First-principles data

| Crystal | Symmetry | System | measured | Functional | Result |
|---|---|---|---|---|---|
| MnFeCo20Ni2 | Amm2 | - | - | DFT (r2SCAN) | density of states within about 0.4 eV of the Fermi level 0.763 states/eV per atom; spin polarisation near the Fermi level -66.66 %; largest spin moment on one atom 3.379 μB |
| Ga2Sn4BiAs | Aem2 | +3.6% biaxial strain in the (001) plane, other dimensions held | - | DFT (r2SCAN) | calculated band gap 0.00 eV |
| awaruite (FeNi3) | - | - | saturation moment per atom = 1.183 μB (magnetic induction) | hybrid DFT (HSE06) | net magnetic moment 1.52 μB/atom |
| CuTeAsSe | R3m | - | - | hybrid DFT (HSE06) | lattice constant a 4.449 Å; lattice constant c 18.10 Å; density 5.541 g/cm³; mean distance to the nearest neighbour 2.516 Å |